Simulation summary

| Formula | Space group | System | experiment | Theory | Remark | Result |
|---|---|---|---|---|---|---|
| ZrV2S5Se | #8 | - | - | r2SCAN+rVV10 | - | volume per atom 20.1 Å3/atom |
| NbNi2 intermetallic | #71 | - | - | AM05 | - | volume per atom 12.6 Å3/atom |
| Mo3C2 (molybdenum carbide) | #167 | - | Mo3C2 (phase not stated): formation enthalpy = -64 kJ/mol | MACE-MPA-0 (machine-learned potential) | - | enthalpy of formation -0.14 eV per atom |
| HgMgSe2 | P3m1 | - | - | HSE06 hybrid DFT | - | calculated direct gap Eg,dir 0.938 eV |
| Ti6Ga2C (titanium gallium carbide) | #123 | uniaxial [001] strain of -2% | - | PET-MAD-S 1.6 (machine-learned potential) | without LO-TO splitting | highest Γ-point phonon frequency 694 1/cm |
| MgSbS2Cl | #12 | - | - | DFT (PBEsol) | - | harmonic average of the effective mass of holes over crystal directions 1.528 m0; polycrystalline shear modulus in the Voigt-Reuss-Hill approximation 24.19 GPa; Young's modulus (Voigt–Reuss–Hill average) 59.78 GPa; highest phonon frequency at q = 0 for the cell used in the calculation 349.1 1/cm; Poisson's ratio νH in the Hill approximation 0.235; longitudinal sound speed in the polycrystalline material 4.334 km s⁻¹ |
| RbBiSTe | #160 | - | - | DFT (PBEsol) | doubtful | harmonic average of the effective mass of holes over crystal directions 0.840 m0 |
| K2NaSbO4 | #82 | - | - | DFT (PBEsol) | - | enthalpy of formation -1.62 eV per atom |
| InGa3P2Sb2 | Pm | -1.5% uniaxial strain along [100] | - | DFT (PBEsol) | - | near-Fermi-level density of states (DOS, window half-width ≈ 0.2 eV) 0.058 states/eV per atom; E(ε) − E(0) 2.132 meV per atom; σ (uniaxial, tension positive) -1.792 GPa |
| Ca2CdTeO6 | #146 | - | - | r2SCAN+D4 | without LO-TO splitting | highest Γ-point phonon frequency 714 1/cm |
| Hf2PtAu intermetallic | #65 | - | - | DFT (PBEsol) | doubtful: it relaxed to a cell whose proportions differ from the given one's by over 8% | near-Fermi-level density of states (DOS, window half-width ≈ 0.2 eV) 0.865 states/eV per atom; average electron speed at the Fermi level 4.660 10⁵ m/s; polycrystalline shear modulus in the Voigt-Reuss-Hill approximation 25.16 GPa; Young's modulus (Voigt–Reuss–Hill average) 72.07 GPa; direction-averaged Drude plasma frequency 5.836 eV; bare in-plane plasma frequency ωp,ab 5.704 eV |
| VMoGe4 | Cmmm | - | - | LAK | - | calculated bandgap 0.00 eV |
| HfNbSi2O7 | #5 | keeping the HfVSi2O7 lattice | - | DFT-LDA | - | near-Fermi-level density of states (DOS, window half-width ≈ 0.4 eV) 0.461 states/eV per atom |
| GeO | #225 | - | - | PET-MAD-S 1.6 (machine-learned potential) | - | volume per atom 13.4 Å3/atom |
| NbCu3 | P4/nmm | - | - | DFT (PBEsol) | - | lowest optical phonon frequency at Γ (imaginary shown as negative) 68.92 1/cm |
| Cd3N2 | C2/m | on the lattice of Ca3N2 | - | HSEsol | - | near-Fermi-level density of states (DOS, window half-width ≈ 0.4 eV) 0.133 states/eV per atom |
| MgBi4O8 | P-1 | -1% biaxial strain in the (001) plane | - | DFT (PBEsol) | - | calculated direct gap Eg,dir 0.837 eV |
| Rh3Sn intermetallic | #194 | keeping the Ni3Sn lattice | - | HSE06 hybrid DFT | doubtful | near-Fermi-level density of states (DOS, window half-width ≈ 0.2 eV) 0.441 states/eV per atom |
| Y3PdAg2 intermetallic | #164 | keeping the Y3PdZn2 lattice | - | r2SCAN meta-GGA | - | lowest optical phonon frequency at Γ (imaginary shown as negative) 46.45 1/cm |
| RbN3 | R-3m | - | - | SCAN0 | - | calculated bandgap 6.12 eV |
| Ba3SnTi2O9 (barium tin titanium oxide) | #164 | - | - | mBJ | - | average electron effective mass 1.76 m0 |
| CrAs2 | P-6m2 | - | - | WC | without LO-TO splitting | highest Γ-point phonon frequency 346 1/cm |
| CoNi2 intermetallic | #139 | - | - | r2SCAN meta-GGA | - | near-Fermi-level density of states (DOS, window half-width ≈ 0.2 eV) 0.823 states/eV per atom; average electron speed at the Fermi level 3.929 10⁵ m/s; DOS spin polarization near EF -63.50 %; largest single-site spin moment (m_max) 1.975 Bohr magnetons |
| CdHg3Tl4Cl4 (cadmium mercury thallium chloride) | #121 | - | - | HSE06 hybrid DFT | - | near-Fermi-level density of states (DOS, window half-width ≈ 0.4 eV) 0.077 states/eV per atom; mixing enthalpy with respect to P4/nmm HgTlCl and P4/nmm CdTlCl 0.471 meV per atom |
| ZnO | P63mc | +0.5% biaxial strain in the (11-20) plane | - | r2SCAN meta-GGA | without LO-TO splitting | highest Γ-point phonon frequency 561 1/cm |
| AgCuCo2O4 (silver copper cobalt oxide) | #187 | - | - | HSE03 | - | volume per atom 10.4 Å3/atom |
| ordered In0.8Al0.2Sb | #160 | - | - | PET-OMAD-S (machine-learned potential) | without LO-TO splitting | highest Γ-point phonon frequency 306 1/cm |
| HfCuNiAl intermetallic | #216 | - | - | SevenNet-l3i5 (machine-learned potential) | - | polycrystalline shear modulus in the Voigt-Reuss-Hill approximation 17.01 GPa; Young's modulus (Voigt–Reuss–Hill average) 48.70 GPa; single-crystal elastic constant C11 128.3 GPa; single-crystal elastic constant C12 113.0 GPa; single-crystal elastic constant C44 28.75 GPa; Poisson's ratio νH in the Hill approximation 0.431 |
| InGa5Al2Sb8 (indium gallium aluminum antimonide) | #160 | - | - | PET-OMAD-S (machine-learned potential) | without LO-TO splitting | highest Γ-point phonon frequency 317 1/cm |
| Pb2SiO4 | I4/mmm | - | - | DFT (PBEsol) | - | harmonic average of the effective mass of holes over crystal directions 0.802 m0 |
| Mg2ZrN2 (magnesium zirconium nitride) | #164 | uniaxial [0001] strain of -2% | - | rSCAN | - | near-Fermi-level density of states (DOS, window half-width ≈ 0.2 eV) 0.231 states/eV per atom; E(ε) − E(0) 3.922 meV per atom; σ (uniaxial, tension positive) -4.627 GPa |
| 2H-GaAs | - | (11-20) in-plane biaxial strain of +1.5% | unstrained GaAs (F-43m): volume = 22.59 Å³/atom (diffraction) | r2SCAN+D3(BJ)-ATM | - | volume per atom 23.0 Å3/atom |